Simulation summary

Ho6RhAu2 (P-62m) / r²SCAN / mean atomic volume 25 Å³ per atom
BaSc2ZrSe6 (R-3) / r2SCAN+rVV10 / mean atomic volume 30 Å³ per atom
CeFe3Si2 (P6/mmm), spin-restricted / r²SCAN / mean atomic volume 14 Å³ per atom
BaCuAs (P-6m2) / r²SCAN / mean atomic volume 25 Å³ per atom
Ti2Ni3Ga (P-3m1) / r²SCAN / mean atomic volume 13 Å³ per atom
lithium ferrite (R3m) / r2SCAN+U / mean atomic volume 10 Å³ per atom; vs measured: LiFe5O8 (P4332): volume 10.28 Å³/atom (diffraction)
Tl2CaTa2O7 (C2/m) / r2SCAN+rVV10 / mean atomic volume 15 Å³ per atom
CeOF2 (Pna2_1) / r²SCAN / mean atomic volume 13 Å³ per atom
Cs3SrInPb3 (Cmc2_1) / r²SCAN / mean atomic volume 48 Å³ per atom
LaCeSb (I4/mmm) / PBE / mean atomic volume 31 Å³ per atom
cesium hexachlorocerate(IV) (Fm-3m) / r2SCAN+U / mean atomic volume 34 Å³ per atom; vs measured: Cs2CeCl6 (P-3m1): volume 32.48 Å³/atom (diffraction)
Li2NiF5 (Immm) / r2SCAN+U / mean atomic volume 11 Å³ per atom
Ta5Ge3B (P63/mcm), no spin / PBE / mean atomic volume 15 Å³ per atom
SrNi5 (P-3) / r²SCAN / mean atomic volume 18 Å³ per atom
LiTa3N4 (Pmma) / r²SCAN / mean atomic volume 10 Å³ per atom
HgF3 (Pm-3m) / PBE / mean atomic volume 20 Å³ per atom
cesium zinc borate fluoride (R32) / r²SCAN / mean atomic volume 18 Å³ per atom
Tl3TaS4 (I-43m) / r²SCAN / mean atomic volume 29 Å³ per atom; vs measured: volume 28.20 Å³/atom (diffraction)
OsAsTe (Fdd2) / r²SCAN / mean atomic volume 20 Å³ per atom
Rb2AgAuI6 (I4/mmm) / r2SCAN+rVV10 / mean atomic volume 40 Å³ per atom
Zr2OsCu2Al (P-3m1) / r²SCAN / mean atomic volume 16 Å³ per atom
CuZnBS3 (Cc) / HSEsol / mean atomic volume 16 Å³ per atom
La2MnGeO6 (R-3) / r2SCAN+U / mean atomic volume 12 Å³ per atom
TbZrF7 (P2_1/m) / PBE / mean atomic volume 16 Å³ per atom